Calculated properties

MgCdO2 (space group #166), +2.4% biaxial strain parallel to (0001); HSE06; computed band gap 2.70 eV
AlB4N5 (space group #119), -0.75% biaxial strain parallel to (001); TPSS; computed band gap 3.20 eV
Cu2VTeS3 (space group #8); HISS+SOC; computed band gap 0.00 eV
RbCdTlCl6 (space group #149), in the CsCdTlCl6 lattice; evGW@r²SCAN; computed band gap 5.80 eV
ScAl2N3 (space group #119), +1% uniaxial strain parallel to [001]; HSE06; computed band gap 3.60 eV
Ba2WO5 (space group Pnma), +2.4% uniaxial strain along [100]; r2SCAN; computed band gap 3.30 eV [experiment: unstrained Ba2WO5 (Pnma): band gap 3.9 eV (powder, UV-vis diffuse reflectance)]
Si5GeP8 (space group R-3m); HSE06; computed band gap 0.00 eV
CBiO3 (space group #166); HSE06+D3; computed band gap 2.60 eV